Computed values

trigonal Ca2NH (P-3m1) / HSE06@PBE / calculated lowest direct bandgap 3.007 eV
rhombohedral ordered Sc0.5Ga0.5N (R-3m) / DFT-PBE / m_h* (harmonic average over directions) 0.638 m_0 / VRH shear modulus G 90.48 GPa / E_VRH 236.0 GPa / C11 396.2 GPa / C12 127.2 GPa
tetragonal MgScS2I (I-4m2), +0.75% (001) biaxial strain / GLLB-SC / calculated lowest direct bandgap 4.160 eV
orthorhombic Ba2FeSnO6 (barium iron tin oxide) (Pmmm) / PET-OMat-S (machine-learned potential) (remark: doubtful) / Debye temperature from elastic constants 478.8 K
rhombohedral ZnGeN2 (R3m), +2% [0001] uniaxial strain / DFT-PBEsol (remark: doubtful) / shortest N–X distance (X in the first shell) 1.787 angstrom
rhombohedral MgGeO3 (R32) / DFT-r2SCAN / atomic volume 9.6 A^3/atom [experiment: MgGeO3 (C2/c): volume 10.88 Å³/atom (293 K, diffraction)]
monoclinic MgSc6HfO12 (magnesium scandium hafnium oxide) (C2), -1% (001) biaxial strain / DFT-PBE / calculated lowest direct bandgap 4.022 eV
monoclinic MgZn5O6 (magnesium zinc oxide) (Cm), +1.6% (001) biaxial strain / HSE06@PBE / calculated band gap 2.72 eV